First-principles data

| Crystal | Symmetry | System | experiment | Theory | V/N [Å³ per atom] |
|---|---|---|---|---|---|
| Ti2PdAg | Pmm2 | - | - | EAM (force field) | 17.2 |
| hafnium zirconium nitride (Hf3Zr4N7) | C2/m | (100)-plane biaxial strain: +3% | - | DFT (LDA) | 11.8 |
| Fe6GeSi | P4/mmm | (001)-plane biaxial strain: +2% | - | DFT-PBE | 11.9 |
| NiAs-type BiNi | - | - | - | DFT (LDA) | 18.4 |
| nickel cobalt selenide (NiCo2Se4) | Fd-3m | (001)-plane biaxial strain: -3% | - | DFT-PBEsol | 15.9 |
| cesium scandium indium fluoride (Cs2ScInF6) | Fm-3m | - | - | DFT-PBE | 21.2 |
| β-Fe2PO5 | I41/amd | -0.5% uniaxial strain along [110] | unstrained Fe2PO5 (I41/amd): volume 11.08 Å³/atom (293 K, diffraction) | DFT-r2SCAN | 11.1 |
| rock-salt ZrB | Fm-3m | - | - | DFT-PBE | 14.8 |
| CHf3N | R3m | - | - | DFT-PBEsol | 14.0 |
| Ru-Ir-Ag compound Ru5Ir3Ag2 | Cmmm | - | - | PET-OMat-S (machine-learned potential) | 14.7 |
| GeMg3O4 | Cm | 9 GPa | - | DFT (LDA) | 9.8 |
| cubic perovskite HfO3Sr | - | - | - | DFT-PBE | 14.2 |